At the DFT (PBEsol) level, tetragonal Cu3NbS4 (copper niobium sulfide) (space group I-42m, #121) shows a polycrystalline shear modulus in the Voigt-Reuss-Hill approximation of 16.37 GPa, an E_Hill of 46.33 GPa, a c11 of 107.5 GPa, a c12 of 85.61 GPa and a c13 of 81.36 GPa.

At the vdW-DF2 level, tetragonal MgY3Sn2 (space group P4/mmm, #123) shows a calculated energy gap of 0.0 eV.

According to r2SCAN meta-GGA, monoclinic ordered In0.6Sc0.4N (space group C2/m, #12) has a mean atomic volume of 12 Å³/atom.

At the r2SCAN meta-GGA level, Zr4Ni7Ge6 (space group Im-3m) shows an enthalpy of formation of -0.6 eV atom⁻¹.

According to MACE-MPA-0 (machine-learned potential), tetragonal Ti7Sn (space group I4/mmm, #139) (cell parameters taken from V7Sn) has a bulk modulus of 229 GPa.

According to r2SCAN meta-GGA, tetragonal V2Ir3Zn (space group P4/mmm, #123) (external pressure of 3 GPa) has a relative change in volume ΔV/V0 of -1.127 %.

According to DFT-LDA, orthorhombic PbZnSe2 (space group Pmmn, #59) has an enthalpy of formation of -0.4 eV atom⁻¹.

According to MACE-MPA-0 (machine-learned potential), tetragonal ordered Cs0.5Rb0.5LiTe (space group P4mm, #99) has a mean atomic volume of 35 Å³/atom.

At the HSE06 hybrid DFT level, tetragonal Sc2ZnSb4 (space group P-4m2, #115) (+1.6% isotropic strain within the (001) plane) shows a calculated energy gap of 0.0 eV.

According to SCAN+rVV10, monoclinic C10H12N2 (space group Cc, #9) (external pressure of 1.5 GPa) has a mean atomic volume of 8 Å³/atom. As measured, C10H12N2 (Cc) at ambient pressure has a volume of 8.86 Å³/atom (100 K, diffraction).

According to HSE06 hybrid DFT, trigonal Mn6CN2 (space group P-31m, #162) (external pressure of 15 GPa) (remark: doubtful) has a mean atomic volume of 10 Å³/atom.

At the r2SCAN+D3(BJ) level, trigonal Ti2Pt3S3Se7 (space group P3m1, #156) (external pressure of 4 GPa) shows a relative change in volume ΔV/V0 of -8.355 %.